{"formula": "anatase TiO2", "sg": "I41/amd", "case": "+2% uniaxial strain along [110]", "xc": "HSEsol", "calculated lowest direct bandgap [eV]": 3.790, "expt.": "unstrained TiO2 (anatase, I41/amd): smallest direct gap = 3.5 eV"}
{"formula": "alpha-Ti", "xc": "CHGNet 0.3.0 (machine-learned potential)", "bulk modulus B0 [GPa]": 82, "expt.": "bulk modulus = 114 GPa (hcp alpha phase, compression experiment)"}
{"formula": "orthorhombic TiZr2TaSi4", "sg": "Pmm2", "xc": "LAK", "remark": "doubtful: it includes the strain energy of another functional's geometry", "heat of formation [eV atom⁻¹]": -0.35}
{"formula": "CuCd4As3", "sg": "P-6m2", "case": "at 3 GPa", "xc": "MACE-MPA-0 (machine-learned potential)", "volume [A^3/atom]": 22.2}
{"formula": "tetragonal HfSnSi2O8", "sg": "I-4m2", "case": "(110) in-plane biaxial strain of +1%", "xc": "DFT (PBEsol)", "unit-cell edge length a [Å]": 6.535, "unit cell dimension c [Å]": 6.065, "volumetric mass density [g/cm^3]": 6.173, "mean nearest-neighbour (NN) spacing [Å]": 1.714, "minimum first-shell coordination distance d_min of Hf [Å]": 2.094, "distance from Hf to its farthest first-shell neighbor [Å]": 2.257}
{"formula": "trigonal Hf4ZrSe10", "sg": "P-3m1", "case": "(0001) in-plane biaxial strain of -0.8%", "xc": "r2SCAN+D3(BJ)", "calculated E_gap [eV]": 0.58}
{"formula": "antiperovskite Sc3InN", "sg": "Pm-3m", "xc": "DFT (PBEsol)", "density of states N(E) averaged over approximately EF ± 0.2 eV [states/eV per atom]": 0.433}
{"formula": "orthorhombic Zn3PSb", "sg": "Cmme", "case": "under an applied pressure of 16 GPa", "xc": "DFT (PBEsol)", "volume [A^3/atom]": 16.7}
{"formula": "cubic BN", "case": "+2.4% [110] uniaxial strain", "xc": "GW (G0W0@PBE)", "calculated lowest direct bandgap [eV]": 10.45, "expt.": "BN (hexagonal (layered), P63/mmc): smallest direct gap = 6.42 eV (film, 300 K, photocurrent excitation spectroscopy)"}
{"formula": "trigonal CaZn2AsBi", "sg": "P3m1", "xc": "DFT-LDA", "heat of formation [eV atom⁻¹]": -0.46}
{"formula": "monoclinic Zr3Si3N8", "sg": "Pm", "case": "same cell size and shape as Ge3Si3N8", "xc": "HSEsol", "calculated E_gap [eV]": 3.03}
{"formula": "tetragonal Zr2GeSiO8", "sg": "I-4", "case": "-0.8% [100] uniaxial strain", "xc": "DFT-LDA", "calculated lowest direct bandgap [eV]": 4.015}
{"formula": "L10 FeNi", "sg": "P4/mmm", "case": "+2% biaxial strain in the (001) plane, other dimensions held", "xc": "AM05", "remark": "without LO-TO splitting", "top zone-centre optical mode [cm⁻¹]": 289}
{"formula": "GeSe", "case": "2D form, same cell size and shape as GeTe", "xc": "HSEsol", "ionization energy [eV]": 5.75}
{"formula": "monoclinic CrPtTe4", "sg": "P2/m", "xc": "DFT (PBE)", "density of states N(E) averaged over approximately EF ± 0.2 eV [states/eV per atom]": 0.366, "spin polarisation in the vicinity of the Fermi level [%]": 12.92, "highest spin magnetic moment among all atomic sites [μB]": 3.357}
{"formula": "orthorhombic Sr2ZrTiO6", "sg": "Amm2", "case": "starting from the Amm2 structure", "xc": "DFT (PBE)", "volume [A^3/atom]": 13.6}
{"formula": "lonsdaleite (C)", "case": "(0001) in-plane biaxial strain of +2%", "xc": "LCBOP (force field)", "volume [A^3/atom]": 5.9, "expt.": "unstrained C (P63/mmc): volume = 5.66 Å³/atom (diffraction)"}
{"formula": "monoclinic TaNi3GeSi3", "sg": "Pm", "xc": "revPBE", "density of states N(E) averaged over approximately EF ± 0.2 eV [states/eV per atom]": 0.416}
{"formula": "orthorhombic SnSe2", "sg": "Ibam", "case": "+1.5% uniaxial deformation along [100], cell otherwise fixed", "xc": "HSE06@PBE", "calculated E_gap [eV]": 2.20, "expt.": "unstrained SnSe2 (trigonal, P-3m1): band gap = 0.97 eV"}
{"formula": "InGa2N3", "sg": "P63mc", "case": "-1.5% biaxial strain in the (0001) plane", "xc": "PBE+D3", "calculated lowest direct bandgap [eV]": 0.464}
{"formula": "Ni3Cu3Sn2", "sg": "Pm", "xc": "DFT-LDA", "density of states N(E) averaged over approximately EF ± 0.2 eV [states/eV per atom]": 0.480}
{"formula": "ScInGa2O6", "sg": "R3", "case": "+0.75% biaxial strain in the (0001) plane", "xc": "DFT (PBE)", "ΔE vs. the undeformed cell [meV per atom]": 1.285, "avg. in-plane stress (+ = tension) [GPa]": 2.655}
{"formula": "CuAlCl4", "sg": "P-42c", "case": "+0.5% uniaxial strain along [001]", "xc": "PBE+D3(BJ)", "ΔE vs. the undeformed cell [meV per atom]": 0.020, "uniaxial stress σ (positive in tension) [GPa]": 0.078}
{"formula": "Pb4SeTe3", "sg": "R-3m", "case": "+3% uniaxial strain along [11-20], other dimensions held", "xc": "PET-MAD-S 1.6 (machine-learned potential)", "ΔE vs. the undeformed cell [meV per atom]": 6.038, "uniaxial stress σ (positive in tension) [GPa]": 1.863}
{"formula": "monoclinic GeSi2N4", "sg": "Pm", "case": "ε_biax = -2.25% in the (010) plane, all other strains zero", "xc": "PET-OMAD-S (machine-learned potential)", "ΔE vs. the undeformed cell [meV per atom]": 18.91, "avg. in-plane stress (+ = tension) [GPa]": -12.53}
{"formula": "hexagonal WMoS4", "sg": "P-6m2", "case": "under an applied pressure of 0.5 GPa", "xc": "PBE+D3(BJ)", "volume [A^3/atom]": 17.2}
{"formula": "zinc-blende BSb", "xc": "HSE06@PBE", "calculated lowest direct bandgap [eV]": 3.524}
{"formula": "cubic Ni3Al", "sg": "Fm-3m", "xc": "DFT (PBE)", "unit-cell edge length a [Å]": 5.672, "volumetric mass density [g/cm^3]": 7.390, "mean nearest-neighbour (NN) spacing [Å]": 2.456, "expt.": "Ni3Al (L12, Pm-3m): density = 7.4 g/cm³"}
{"formula": "monoclinic AsSb3", "sg": "Cm", "xc": "rVV10", "remark": "without LO-TO splitting", "top zone-centre optical mode [cm⁻¹]": 185}
{"formula": "orthorhombic NiSi", "sg": "Pnma", "xc": "DFT-LDA", "volumetric mass density [g/cm^3]": 6.220, "mean nearest-neighbour (NN) spacing [Å]": 2.247, "unit-cell edge length a [Å]": 5.084, "b lattice parameter [Å]": 3.332, "unit cell dimension c [Å]": 5.470, "⟨d⟩ from the Ni site to its 10 NNs [Å]": 2.444, "expt.": "density = 5.86 g/cm³ (B31 (MnP type)), a = 5.186, b = 3.331 Å (orthorhombic Pnma, Pnma setting, powder XRD, on the paper's own axes)"}
{"formula": "RuFe2Pt", "sg": "P4/mmm", "case": "+1% biaxial strain in the (001) plane", "xc": "DFT (PBEsol)", "strain along the (001) plane normal [%]": -1.202}
{"formula": "MoSSe", "case": "2D form, both in-plane lattice constants changed by +2%", "xc": "DFT (PBE)", "remark": "doubtful", "ionization energy [eV]": 5.89}